First-principles data

Formula  Theory  Bulk modulus K [GPa]  measured
pyrite-type ruthenium dioxide  AM05  310  bulk modulus 399 GPa (cubic Pa-3)
B20 cobalt monosilicide  DFT-HSE06  208  bulk modulus 207 GPa